{"formula": "trigonal ZnSiN2", "sg": "P3m1, No. 156", "xc": "PBEsol", "conduction-band effective mass [m_e]": 0.23}
{"formula": "B2 GaRu", "sg": "Pm-3m", "xc": "PBEsol+SOC", "density of electronic states g(E) within roughly 0.2 eV on either side of the Fermi level [states/eV per atom]": 0.882, "Fermi-surface average of vF [10⁵ m/s]": 4.766}
{"formula": "TiMoC", "sg": "I41md", "xc": "PET-OMat-S (machine-learned potential)", "single-crystal elastic constant C44 [GPa]": 50.55, "Poisson's ratio (Voigt–Reuss–Hill average)": 0.377, "longitudinal sound speed in the polycrystalline material [km s⁻¹]": 6.344, "vt (polycrystal) [km s⁻¹]": 2.817, "θD from elastic constants [K]": 403.2}
{"formula": "fluorite-type SrCl2", "sg": "Fm-3m", "case": "at 4.5 GPa", "xc": "r2SCAN", "computed direct band gap [eV]": 5.962, "experimental value": "SrCl2 (Fm-3m) at ambient pressure: band gap = 7.5 eV (Cl K and L2)"}
{"formula": "rhombohedral B6P", "sg": "R-3m, No. 166", "xc": "PBEsol", "V/N [Å3/atom]": 8.7}
{"formula": "tetragonal ordered Ge0.25Si0.75", "sg": "P-4m2, No. 115", "case": "-2.4% biaxial strain in the (001) plane", "xc": "PBEsol", "single-crystal elastic constant C44 [GPa]": 68.56, "E_strain [meV atom⁻¹]": 12.61, "average in-plane normal stress (+ tensile, − compressive) [GPa]": -4.209, "Poisson's ratio (Voigt–Reuss–Hill average)": 0.261, "longitudinal sound speed in the polycrystalline material [km s⁻¹]": 7.314, "vt (polycrystal) [km s⁻¹]": 4.158}
{"formula": "AlN", "case": "+2.4% uniaxial strain along [1-100], other dimensions held", "xc": "MEAM (force field)", "E_strain [meV atom⁻¹]": 5.899, "axial stress under uniaxial loading (tensile positive) [GPa]": 7.242}
{"formula": "pyrite FeS2", "sg": "Pa-3, No. 205", "xc": "PBEsol", "V/N [Å3/atom]": 12.7, "experimental value": "volume = 13.25 Å³/atom (diffraction)"}
{"formula": "hexagonal LiMg", "sg": "P-6m2, No. 187", "xc": "PBEsol", "density of electronic states g(E) within roughly 0.2 eV on either side of the Fermi level [states/eV per atom]": 0.486, "GH [GPa]": 9.20, "Young's modulus E in the Hill approximation [GPa]": 24.66, "single-crystal elastic constant C11 [GPa]": 41.82, "single-crystal elastic constant C12 [GPa]": 32.55, "single-crystal elastic constant C13 [GPa]": 6.74}
{"formula": "GaAl2As2Sb", "sg": "I-4m2", "xc": "PET-OMAD-S+D3(BJ) (machine-learned potential)", "remark": "without LO-TO splitting", "highest optical phonon frequency at Γ [cm^-1]": 367}
{"formula": "fluorite-type CoSi2", "case": "+2% uniaxial strain along [110], other dimensions held", "xc": "PBEsol", "lowest optical-branch frequency at the BZ center (negative for an imaginary mode) [cm^-1]": 317.5, "electron-phonon coupling parameter": 0.396, "electronic mean free path at T = 300 K [nm]": 10.06}
{"formula": "galena (PbS)", "sg": "Fm-3m, No. 225", "case": "+1.5% biaxial strain in the (111) plane", "xc": "mBJ", "computed bandgap [eV]": 1.04, "experimental value": "unstrained PbS (Fm-3m): band gap = 0.41 eV (powder, diffuse reflectance)"}
{"formula": "tetragonal Na2BeO2", "sg": "I4/mmm, No. 139", "xc": "SevenNet-l3i5 (machine-learned potential)", "single-crystal elastic constant C44 [GPa]": 11.86, "Poisson's ratio (Voigt–Reuss–Hill average)": 0.294, "longitudinal sound speed in the polycrystalline material [km s⁻¹]": 5.951, "vt (polycrystal) [km s⁻¹]": 3.214, "θD from elastic constants [K]": 452.5}
{"formula": "rhombohedral ordered InP0.5Sb0.5", "sg": "R3m, No. 160", "xc": "LAK", "remark": "doubtful: it includes the strain energy of another functional's geometry", "formation energy [eV/atom]": -0.30}
{"formula": "monoclinic ordered Mg0.25Zn0.75Se", "sg": "Cm, No. 8", "xc": "PBEsol", "conduction-band effective mass [m_e]": 0.11}
{"formula": "cubic ordered Ta0.25Nb0.75", "sg": "Fm-3m, No. 225", "xc": "PBEsol", "density of electronic states g(E) within roughly 0.4 eV on either side of the Fermi level [states/eV per atom]": 1.332, "Γ-point frequency of the computational cell's topmost phonon branch [cm^-1]": 211.1, "alloy formation energy referenced to the Im-3m phases of niobium and tantalum [meV atom⁻¹]": -0.230}